When CoPd (Pmma, no. 51) ((001) biaxial strain, ε∥ = +3%, ε⊥ = 0) is calculated with PBEsol+SOC, the density of states within about 0.2 eV of the Fermi level is 1.223 states/eV per atom, the largest spin moment on one atom is 1.956 μB and the largest orbital moment on one atom, in size is 0.101 μB. In the lab, unstrained Co0.5Pd0.5 (alloy, Fm-3m) shows an ordered moment of 1.97 μB (for Co, magnetic diffuse neutron scattering).
We ran HSE06 on Mn₆Fe₃Co₂Ni (Cm, no. 8) (+0.5% isotropic strain within the (001) plane) and found that its calculated band gap is 0.00 eV.
When SnMo2S8 (P-3m1) is calculated with rev-vdW-DF2, the calculated band gap is 0.00 eV.
We ran PBEsol+DMFT on Fe₆In₂SnPb₃ (Imm2, no. 44) (pressurized to 6 GPa) (remark: not the ground state) and found that its largest lasting moment of a d shell in the paramagnet is 1.735 μB, its largest instantaneous moment of a d shell is 2.278 μB and its mass enhancement of the quasiparticles is 4.591.
When Zr₃Sn₂S₃Se₇ (P3m1, no. 156) is calculated with r2SCAN+rVV10, the volume is 25.2 Å³ per atom.
When KLiTlAs (R3m, no. 160) is calculated with PBEsol+D3(BJ), the hole mass (harmonic mean over directions) is 0.399 m_e, the shear modulus (Hill average) is 14.85 GPa, the Young's modulus (Hill average) is 37.57 GPa, the elastic constant C11 is 54.36 GPa and the elastic constant C12 is 19.82 GPa.
When URuGa₅ (P4/mmm, no. 123) (+0.8% [001] uniaxial strain) is calculated with PBEsol, the net magnetic moment is 0.00 μB per atom.
When Ta₈Pb (I4/mmm, no. 139) is calculated with r²SCAN (remark: doubtful: the cell is unstable against strain in DFT), the elastic constant C11 is 175.5 GPa, the elastic constant C12 is 210.7 GPa, the elastic constant C13 is 158.3 GPa, the elastic constant C33 is 245.9 GPa and the elastic constant C44 is 83.80 GPa.
We ran WC on Mg₄ZnHgAs₄ (P3m1, no. 156) (-4.5% [0001] uniaxial strain) and found that its median energy of the optical transitions is 2.816 eV.
When ScTaCo₄Ga₂ (P6̄m2, no. 187) is calculated with HISS, the calculated band gap is 0.00 eV.
When RbKZnS (F4̄3m, no. 216) is calculated with AM05+U, the calculated band gap is 1.93 eV.
When Cd₂SeTe (P3m1, no. 156) is calculated with HSE06, the calculated smallest direct gap is 1.040 eV.
When Sc₂CrNi₉ (P4/mmm, no. 123) (at the lattice parameters of Sc₂CrPt₉) is calculated with r²SCAN, the net magnetic moment is 0.56 μB per atom.
We ran rev-vdW-DF2 on Al₂CuInO₅ (P3m1, no. 156) (at the lattice parameters of Sc₂CuInO₅) and found that its net magnetic moment is 0.01 μB per atom.
We ran LDA on double perovskite Ba₂LuBiO₆ (remark: doubtful: it includes the strain energy of another functional's geometry) and found that its energy relative to the R-3 structure is 4.99 meV/atom.
When Al₆Se₅S (P3m1, no. 156) (pressurized to 1 GPa) is calculated with HSE06+D3, the change in volume is -4.076 %.
We ran PET-OMat-S (machine-learned potential) on GaB₄Sb₃P₂ (R3m, no. 160) and found that its elastic constant C11 is 169.7 GPa, its elastic constant C12 is 50.36 GPa, its elastic constant C13 is 23.87 GPa, its elastic constant C33 is 63.50 GPa and its elastic constant C44 is -3.15 GPa.
We ran HSE06 on rock-salt PuSb (+1.5% isotropic strain within the (001) plane) and found that its net magnetic moment is 2.49 μB per atom. In the lab, unstrained PuSb (Fm-3m) shows a net moment of 0.335 μB/atom (by magnetisation measurements).
We ran rVV10 on HgInTeI (P3m1, no. 156) (+0.8% isotropic strain within the (0001) plane) and found that its volume is 38.1 Å³ per atom.
When Pt₅S₈Se₂ (P3̄m1, no. 164) (pressurized to 1 GPa) is calculated with HSE06+D3, the calculated smallest direct gap is 1.387 eV.
We ran PBEsol on NbIrSi (Pnma, no. 62) and found that its density of states within about 0.4 eV of the Fermi level is 0.392 states/eV per atom, its shear modulus (Hill average) is 131.7 GPa, its Young's modulus (Hill average) is 338.8 GPa, its Poisson's ratio (Hill average) is 0.286, its longitudinal speed of sound in a polycrystal is 6.088 km/s and its transverse speed of sound in a polycrystal is 3.333 km/s.
We ran BEEF-vdW on SrCaFeGeO₆ (F4̄3m, no. 216) and found that its reflectance at 589 nm is 41.92 %, its refractive index at 589 nm is 1.393, its extinction coefficient at 589 nm is 1.966, its refractive index at 193 nm is 1.911 and its extinction coefficient at 193 nm is 0.572.
When Ca₃ZrTi₂O₉ (P3̄m1, no. 164) is calculated with r²SCAN, the mean electron effective mass is 0.66 electron masses.
We ran PBEsol on LuCo₂Ga₂ (I4/mmm, no. 139) and found that its density of states within about 0.2 eV of the Fermi level is 0.599 states/eV per atom.